{"compound": "Li3Hg3Sn", "space_group": "Cmmm, No. 65", "method": "r²SCAN+rVV10", "ρ [g/cc]": 9.08, "decomposition energy ΔE_d (compound minus competing phases) [meV per atom]": 43, "cohesive energy [eV/atom]": 1.80, "electronic density of states at the Fermi level N(E_F) [per eV per atom]": 0.30}
{"compound": "PdTe", "space_group": "P42/m, No. 84", "method": "r2SCAN", "mean atomic volume [Å³ per atom]": 24.5, "lab value": "PdTe (P63/mmc): volume = 21.17 Å³/atom (diffraction)"}
{"compound": "IrGe", "space_group": "Pnma", "system": "(001) surface", "method": "PBEsol", "work function Φ [eV]": 4.65}
{"compound": "Ba11Sr4PdO16", "space_group": "I4/mmm, No. 139", "method": "r²SCAN0", "net spin moment [μB/atom]": 0.00}
{"compound": "zinc-blende MgS", "system": "Cu at the Mg position", "method": "the study of a defect (r²SCAN, against HSE06's band edges)", "ΔH_f of the defect at E_F = E_VBM + E_g/2 in its most favorable growth limit [eV]": 0.77}
{"compound": "PrInO3", "space_group": "Pnma, No. 62", "method": "r2SCAN", "bulk modulus K [GPa]": 162}
{"compound": "LaCu7O12", "space_group": "Im-3", "method": "r²SCAN+U", "largest local moment [μ_B]": 0.84, "J_s [T]": 0.00, "energy of the lowest non-ferromagnetic order relative to the ferromagnetic state [meV per magnetic atom]": -217}
{"compound": "Ag2CdGeS4", "space_group": "I-4, No. 82", "method": "HSE06", "calculated direct band gap [eV]": 1.97, "lab value": "Ag2CdGeS4 (Pna21): optical gap = 2.32 eV (at an unstated temperature, by diffuse reflectance spectroscopy)"}
{"compound": "BaTh31", "space_group": "Pm-3m", "method": "r2SCAN", "mean atomic volume [Å³ per atom]": 32.4}
{"compound": "ordered Nb3Ga0.25Al0.75", "space_group": "Pmmm, No. 47", "method": "r2SCAN", "net spin moment [μB/atom]": 0.00}
{"compound": "ZrAuIn", "space_group": "F-43m", "method": "r²SCAN+rVV10", "mean atomic volume [Å³ per atom]": 22.3}
{"compound": "Cu4SnP10", "space_group": "R3m", "method": "r²SCAN+rVV10", "ρ [g/cc]": 4.24, "decomposition energy ΔE_d (compound minus competing phases) [meV per atom]": -19, "cohesive energy [eV/atom]": 3.87}
{"compound": "V3Co20B6", "space_group": "Fm-3m, No. 225", "method": "r2SCAN", "largest local moment [μ_B]": 1.48, "J_s [T]": 0.90, "absolute value of the spin polarization at E_F [%]": 50}
{"compound": "Sc8TiN6", "space_group": "R-3, No. 148", "method": "r²SCAN+rVV10", "ρ [g/cc]": 3.97, "decomposition energy ΔE_d (compound minus competing phases) [meV per atom]": 51, "cohesive energy [eV/atom]": 6.26, "electronic density of states at the Fermi level N(E_F) [per eV per atom]": 0.35}
{"compound": "CaZn2As2", "space_group": "P-3m1, No. 164", "system": "(10-11) surface", "method": "r2SCAN", "non-dissociative H2 adsorption energy with the r2SCAN functional [eV]": -0.09}
{"compound": "LaAuO3", "space_group": "Pbcm, No. 57", "method": "the study of doping limits (r²SCAN, against HSE06's band edges)", "n-type doping limit below the CBM [eV]": 0.77, "p-type doping limit above the VBM [eV]": 0.12}